TaVN2 [P-6] (under uniaxial strain of +0.75% in the [0001] direction) was studied in SevenNet-0 (machine-learned potential), where its volume equals 11 Å³ per atom.

Within DFT (PBEsol), CaPb2Zr3O9 [P4mm] (under biaxial strain of -1.5% in the (001) plane) is found to have a volume of 14 Å³ per atom.

YTi2Si2Sb [P4mm] (at a pressure of 2 GPa) was studied in DFT (PBE), where its cell parameter a equals 3.992 Å, its lattice constant c equals 7.434 Å, its calculated density equals 5.083 g/cm3, its mean NN distance equals 2.715 Å and its mean radius of the first coordination shell around the silicon site equals 2.737 Å.

calcium monotelluride [Fm-3m] (using the SrTe cell parameters) was studied in DFT (PBEsol), where its mean NN distance equals 3.308 Å and its average distance from the Ca site to its 6 nearest neighbors equals 3.308 Å.

NbNBr [P3m1] was studied in rev-vdW-DF2, where its DOS within ~0.2 eV of E_F equals 1.149 states/eV per atom.

When TiH2 (Fm-3m) is measured, the density is 3.75 g/cm³ (fcc) and a = 4.43 Å (δ hydride, face-centered cubic, stoichiometry close to TiH2). Within r2SCAN meta-GGA, δ-titanium(II) hydride [Fm-3m] is found to have a calculated density of 3.865 g/cm3, a mean NN distance of 1.909 Å, a cell parameter a of 4.409 Å and an average distance from the Ti site to its 8 nearest neighbors of 1.909 Å.

In the lab, Au (Fm-3m) shows a shear modulus of 27.8 GPa (298 K), a Young's modulus of 78 GPa (fcc), a C11 of 192.3 GPa (fcc, 298 K) and a C12 of 162 GPa (fcc). Within PW91, gold [Fm-3m] is found to have a DOS within ~0.2 eV of E_F of 0.294 states/eV per atom, a mean carrier speed at the Fermi energy of 13.25 10⁵ m/s, a Hill-averaged shear modulus G_H of 18.04 GPa, a Hill-averaged Young's modulus of 51.87 GPa, a c11 of 153.1 GPa and a c12 of 131.9 GPa.

Heusler TiCo2Mn was studied in rSCAN (remark: doubtful), where its DOS within ~0.2 eV of E_F equals 0.358 states/eV per atom, its mean carrier speed at the Fermi energy equals 3.978 10⁵ m/s, its electron spin polarization in an energy window around E_F equals 78.77 % and its highest spin magnetic moment among all atomic sites equals 3.285 μB.

Within HSE06@PBE, Zn2SnSiO6 [R3] (+1% biaxial strain in the (0001) plane) is found to have a calculated min. direct gap of 3.849 eV.

When unstrained SnO2 (P42/mnm) is measured, the volume is 11.92 Å³/atom (diffraction). tin(IV) oxide [P63mc] (under biaxial strain of +3% in the (0001) plane) was studied in DFT-LDA, where its volume equals 12 Å³ per atom.

Within DFT (PBE), Y2TaNbO8 [P2] (+1.5% uniaxial strain along [010]) is found to have a longest center-to-vertex distance in the Nb coordination polyhedron of 1.992 Å and an average strain perpendicular to the loading direction of -0.307 %.

Au3La [Fm-3m] was studied in DFT (PBE), where its volume equals 23 Å³ per atom.

Within DFT (PBEsol), PbSiO4 [I-4m2] is found to have a volume of 12 Å³ per atom.

Within rVV10, GeBi2S2Te2 [R3m] (at 1.5 GPa) is found to have a ΔV/V_0 of -3.587 %.

Ca3SiSe [P3m1] was studied in r2SCAN+SOC, where its calculated band gap equals 1.1 eV.

CoNiF4 [Cmmm] was studied in DFT (PBE), where its cell parameter a equals 6.687 Å, its lattice constant b equals 6.693 Å, its lattice constant c equals 3.149 Å, its calculated density equals 4.562 g/cm3, its mean NN distance equals 2.028 Å and its shortest bond length from Ni to its first coordination sphere equals 2.021 Å.